La2Cu2In (space group P4/mbm, #127)
functional: r2SCAN
average net Bader charge per La atom: 1.32 e
average net Bader charge per Cu atom: -0.92 e
average net Bader charge per In atom: -0.80 e

TmCuPb (space group P6_3mc, #186)
functional: r2SCAN
L* value: 80
redness (a*): -1
b* (CIELAB color): 6
metric chroma C*ab: 6

Ni3Mn2W(PO4)6 (space group P1, #1)
functional: r2SCAN+U
formation enthalpy: -2.11 eV atom⁻¹

TlNiSO4 (space group P2_1/m, #11)
functional: HSE06
theoretical minimum direct band gap: 2.22 eV
theoretical E_gap with SO coupling: 1.89 eV

SrPtSi (space group P2_13, #198)
functional: r2SCAN
Drude plasma frequency: 2.83 eV
root-mean-square Fermi velocity: 6.41 ×10⁵ m/s
ρ0 × λ: 39.7 ×10⁻¹⁶ Ω m²

AuCu3-type TbTl3
functional: r2SCAN
mean atomic volume: 26.4 Å³ per atom
observed: volume 25.66 Å³/atom (diffraction)

Mg3HfZr3 (space group P63/m)
functional: r2SCAN
remark: metallic, and in good metals electrons carry most of the heat
B/G ratio: 1.80
speed of longitudinal sound waves: 4.78 km/s
transverse speed of sound: 2.70 km/s
Debye velocity: 3.00 km/s
Debye temp.: 317 K
amorphous limit of the lattice thermal conductivity: 0.71 W/mK

Cu2AsO4 (space group I4_1/amd, #141)
functional: r2SCAN+U
electron occupation of the 2p subshell per oxygen atom: 5.0
EF-referenced center of mass of the occupied O 2p partial DOS: -5.23 eV

Mg2AgAl (space group Cmcm)
functional: r2SCAN
Drude plasma frequency: 5.52 eV
root-mean-square Fermi velocity: 9.04 ×10⁵ m/s
ρ0 × λ: 15.5 ×10⁻¹⁶ Ω m²
lowest plasma frequency ωp: 4.58 eV
max. plasma freq.: 6.10 eV
ρ × λ (best axis): 13.0 ×10⁻¹⁶ Ω m²

Sr2MgZn4Si3 (space group P-4m2, #115)
functional: r2SCAN
product of resistivity and electron mean free path along the least favourable axis: 136 ×10⁻¹⁶ Ω m²

Rb2RhNp3O12 (space group P-1)
functional: r2SCAN
electron effective mass m*: 3.20 m_e

Tl2HgI2Br2 (space group Ama2, #40)
functional: r2SCAN+rVV10
occupied I 5p band center relative to the valence band maximum: -1.47 eV
electron occupation of the 4p subshell per bromine atom: 5.5
occupied Br 4p band center relative to the valence band maximum: -1.84 eV